Calculated properties

According to r2SCAN+rVV10, anti-Ruddlesden-Popper Ba4Sb2O (I4/mmm) has a net magnetization of 0.00 μ_B/atom.
According to r²SCAN, hexagonal MnCoSi has an E_f of -0.37 eV per atom.
At the r²SCAN level, MnP (Fm-3m) (remark: the magnetic order is undecided) shows a maximum atomic magnetic moment μ_max of 3.78 μ_B, a saturation magnetisation μ_0M_s of 1.44 T, an unsigned degree of spin polarisation at EF of 49 % and a FM stabilisation energy against the most favourable competing order of 3.4 meV per magnetic atom. Experimentally, MnP (Pnma) has an ordered moment of 1.3 μB (for Mn) and a saturation moment per atom of 0.65 μB (single crystal, 0 K).
According to r²SCAN, AlOF (I4/mmm) has an E_f of -3.53 eV per atom.